| formula | symmetry | case | theory | result | experiment |
|---|---|---|---|---|---|
| Sn4S5 | I4/m | +2.4% biaxial strain in the (110) plane, other dimensions held | r2SCAN meta-GGA | wavenumber of the lowest-lying optical phonon at the Brillouin zone centre (negative if imaginary) -61.35 cm-1 | - |
| MnCo2Sn | Fm-3m | - | HSE12s | total magnetic moment per atom 2.05 μB/atom | saturation moment per atom = 1.27 μB (saturation magnetisation) |
| In7P5As2 | R3m, #160 | - | SevenNet-l3i5+D3(BJ) (machine-learned potential) | Voigt–Reuss–Hill shear modulus 31.68 GPa; modulus of elasticity (Hill average) 81.71 GPa; elastic constant C11 111.9 GPa; elastic constant C12 44.77 GPa; elastic constant C13 39.11 GPa; elastic constant C33 112.4 GPa | - |
| SnSrSc2O6 | R3, #146 | - | MGGAC | calculated minimum vertical band gap 4.393 eV | - |
| CrCo5 | P4/mmm | - | MEAM (force field) | compression modulus 195 GPa | - |
| MgCaSrPAs | Cmc2_1, #36 | at 1.5 GPa | MACE-MPA-0 (machine-learned potential) | wavenumber of the lowest-lying optical phonon at the Brillouin zone centre (negative if imaginary) 76.17 cm-1 | - |
| Zn2SrBaO4 | Pmn2_1, #31 | - | DD-RSH-CAM+SOC | calculated band-gap energy 5.30 eV | - |
| AlGaZnSc | Pmmm, #47 | - | mBEEF | formation energy per atom -0.48 eV/atom | - |